| compound | symmetry | system | theory | remark | result | expt. |
|---|---|---|---|---|---|---|
| zirconium cobalt silicide ZrCo3Si4 | Pmm2, no. 25 | - | PBE | - | density 6.079 g/cm³; mean nearest-neighbour distance 2.383 angstrom; lattice constant a 3.827 angstrom; unit-cell edge length b 5.731 angstrom; lattice constant c 4.737 angstrom; mean radius of the first coordination shell around the cobalt site 2.632 angstrom | - |
| diamond (carbon) | - | - | PBE | - | volume per atom 5.7 Å3/atom | volume = 5.67 Å³/atom (303 K, diffraction) |
| lanthanum iron scandium oxide La2FeScO6 | P4/mmm, no. 123 | P = 5 GPa | PBEsol | - | volume per atom 11.7 Å3/atom | - |
| Ti-Ni-In compound TiNi2In | Fm-3m, no. 225 | biaxially strained by -0.75% in the (001) plane | PBEsol | - | volume per atom 13.7 Å3/atom | - |
| gadolinium mononitride | Fm-3m, no. 225 | biaxially strained by -1% in the (110) plane | PET-OMat-S (machine-learned potential) | without LO-TO splitting | maximum zone-center phonon frequency (no LO-TO splitting) 126 cm-1 | - |
| Mo2SiGe3 | Pm | +1% biaxial strain in the (001) plane | PBEsol | - | density of states within about 0.4 eV of the Fermi energy 0.135 states/eV per atom; strain energy 3.269 meV/atom; average in-plane normal stress (+ tensile, − compressive) 3.595 GPa | - |
| SnCSi6 | R3m | - | PBE | without LO-TO splitting | maximum zone-center phonon frequency (no LO-TO splitting) 543 cm-1 | - |
| PtCuAl | F-43m | - | rSCAN | - | volume per atom 15.6 Å3/atom | - |